We ran evGW0@PBEsol on Cs₂Na₂OIBr (space group I4mm, tetragonal) and found that its calculated lowest direct band-gap energy E<sub>dir</sub> is 3.204 eV. We ran HSE06 on ScSnSbTe<sub>4</sub> (space group No. 160) and found that its calculated lowest direct band-gap energy E<sub>dir</sub> is 0.695 eV. When Ga<sub>6</sub>P<sub>2</sub>As<sub>3</sub>Sb (space group No. 156) is calculated with HSE06, the calculated lowest direct band-gap energy E<sub>dir</sub> is 0.359 eV. When Ga<sub>2</sub>AlPAs<sub>2</sub> (space group No. 156) ((0001) biaxial strain, ε = +0.75%) is calculated with RS-DDH, the calculated lowest direct band-gap energy E<sub>dir</sub> is 1.653 eV. When LiCdSb (space group P63mc) is calculated with HSE06, the calculated lowest direct band-gap energy E<sub>dir</sub> is 0.672 eV. When ScYTa2O8 (space group P2) is calculated with DD-RSH-CAM+SOC, the calculated lowest direct band-gap energy E<sub>dir</sub> is 7.255 eV. We ran sX-LDA on wurtzite MgTe (at 4 GPa) and found that its calculated lowest direct band-gap energy E<sub>dir</sub> is 3.503 eV. Measurements on MgTe (β, wurtzite, P63mc) at ambient pressure find a band gap of 3.49 eV (direct). We ran LDA (VWN) on alpha-KrF<sub>2</sub> (at 4 GPa) and found that its calculated lowest direct band-gap energy E<sub>dir</sub> is 3.193 eV. We ran evGW@r2SCAN on Sc<sub>2</sub>PbSnO<sub>6</sub> (space group No. 148) and found that its calculated lowest direct band-gap energy E<sub>dir</sub> is 5.352 eV. When PtSeSO<sub>8</sub> (space group No. 8) is calculated with LDA, the calculated lowest direct band-gap energy E<sub>dir</sub> is 1.848 eV. When Cs<sub>2</sub>RbTlPd<sub>2</sub>S<sub>4</sub> (space group No. 8) (under +3.38% shear between [001] and [010]) is calculated with DD-RSH-CAM, the calculated lowest direct band-gap energy E<sub>dir</sub> is 2.792 eV. We ran BEEF-vdW on In<sub>3</sub>Al<sub>3</sub>P<sub>5</sub>As (space group No. 156) and found that its calculated lowest direct band-gap energy E<sub>dir</sub> is 1.000 eV. When ordered CaS<sub>0.5</sub>Se<sub>0.5</sub> (space group No. 166) is calculated with PBEsol+D3(BJ), the calculated lowest direct band-gap energy E<sub>dir</sub> is 2.723 eV. When LiBa<sub>4</sub>CuC<sub>2</sub>O<sub>10</sub> (space group No. 121) (+0.75% uniaxial strain parallel to [100]) is calculated with r²SCAN, the calculated lowest direct band-gap energy E<sub>dir</sub> is 1.940 eV. We ran HSE06 on Cs<sub>2</sub>TiSe<sub>3</sub> (space group No. 63) ((010) biaxial strain, ε = -2%) and found that its calculated lowest direct band-gap energy E<sub>dir</sub> is 1.650 eV, its energy difference ΔE with respect to the unstrained lattice is 3.836 meV/atom and its average in-plane stress (tensile positive) is -0.885 GPa. We ran OFR2 on ordered Mg<sub>0.5</sub>Zn<sub>0.5</sub>S (space group No. 115) and found that its calculated lowest direct band-gap energy E<sub>dir</sub> is 2.810 eV. When B<sub>3</sub>PAsSb (space group No. 156) is calculated with PBEsol, the calculated lowest direct band-gap energy E<sub>dir</sub> is 1.513 eV. We ran HSE06 on Ba<sub>2</sub>ScAgO<sub>4</sub> (space group No. 123) and found that its calculated lowest direct band-gap energy E<sub>dir</sub> is 3.364 eV. When Na2CdSnTe4 (space group I-4) is calculated with r2SCAN+D3(BJ)-ATM, the calculated lowest direct band-gap energy E<sub>dir</sub> is 1.563 eV. When ε-InSe (space group No. 187) (under +1.12% shear between [1-100] and [0001]) is calculated with HSE06+D3, the calculated lowest direct band-gap energy E<sub>dir</sub> is 1.226 eV, the energy difference ΔE with respect to the unstrained lattice is 0.065 meV/atom and the shearing stress is 0.063 GPa. Measurements on unstrained InSe (P-6m2) find a band gap of 1.31 eV (4 K, near-band-edge photoluminescence peak). We ran LDA on Pb<sub>2</sub>SnCl<sub>6</sub> (space group No. 166) and found that its calculated lowest direct band-gap energy E<sub>dir</sub> is 2.351 eV. We ran HSE06+D3(BJ) on ordered W<sub>0.25</sub>Mo<sub>0.75</sub>S<sub>2</sub> (space group No. 187) and found that its calculated lowest direct band-gap energy E<sub>dir</sub> is 2.119 eV. We ran HSE06 on Ca4S3Se (space group P4/mmm) and found that its calculated lowest direct band-gap energy E<sub>dir</sub> is 3.240 eV. When Sc<sub>2</sub>Se<sub>3</sub> (space group No. 167) is calculated with HSE06, the calculated lowest direct band-gap energy E<sub>dir</sub> is 2.145 eV, the hole conductivity effective mass (directional harmonic mean) is 0.320 m_e, the G<sub>VRH</sub> is 32.60 GPa, the E<sub>Hill</sub> is 84.95 GPa, the C11 is 109.0 GPa and the C12 is 51.21 GPa. Experiment gives Sc2Se3 (Fddd) a band gap of 2.13 eV. When K<sub>2</sub>Mg<sub>3</sub>PbP<sub>4</sub> (space group No. 21) is calculated with HSE06, the calculated lowest direct band-gap energy E<sub>dir</sub> is 1.346 eV. We ran optB86b-vdW on SO<sub>3</sub> (space group No. 14) ((001) biaxial strain, ε = +2.25%) and found that its calculated lowest direct band-gap energy E<sub>dir</sub> is 5.436 eV. We ran TASK on Cd<sub>2</sub>HgSTe<sub>2</sub> (space group No. 44) and found that its calculated lowest direct band-gap energy E<sub>dir</sub> is 1.038 eV. We ran PBEsol on CsNa<sub>2</sub>YCl<sub>6</sub> (space group No. 146) and found that its calculated lowest direct band-gap energy E<sub>dir</sub> is 5.184 eV. We ran HISS on AgMgSbO<sub>4</sub> (space group No. 82) and found that its calculated lowest direct band-gap energy E<sub>dir</sub> is 3.855 eV. We ran HSE06+D3(BJ) on As<sub>2</sub>SSe<sub>2</sub> (space group No. 166) ((0001) biaxial strain, ε = -1.5%) and found that its calculated lowest direct band-gap energy E<sub>dir</sub> is 0.779 eV, its energy difference ΔE with respect to the unstrained lattice is 4.812 meV/atom and its average in-plane stress (tensile positive) is -2.498 GPa. When ordered AlTe<sub>0.25</sub>Se<sub>0.5</sub>S<sub>0.25</sub> (space group No. 6) is calculated with M06, the calculated lowest direct band-gap energy E<sub>dir</sub> is 2.623 eV. When triclinic GaPS₂Se₂ (space group P1) (lattice parameters set to AlPS₂Se₂ values) is calculated with MN12-SX, the calculated lowest direct band-gap energy E<sub>dir</sub> is 3.437 eV.